## Li2PbGeS4 (I-42m)
r2SCAN results
volume: 20.9 Å³/atom

## AlGeAs (#160)
r2SCAN results
volume: 23.0 Å³/atom

## ordered Mg0.75Hg0.25Te (#215)
HSEsol results
volume: 33.3 Å³/atom

## CrB-type scandium monosilicide
r2SCAN results
volume: 18.1 Å³/atom

## Mg2CdSeS2 (Cmc21)
r2SCAN results
volume: 24.6 Å³/atom

## carlfriesite (CaTe3O8)
r2SCAN+rVV10 results
volume: 13.2 Å³/atom
experiment: volume = 13.37 Å³/atom (diffraction)

## La3InTe6 (#58)
r2SCAN+rVV10 results
volume: 33.1 Å³/atom

## platinum sesquisulfide (#166)
r2SCAN+rVV10 results
volume: 18.0 Å³/atom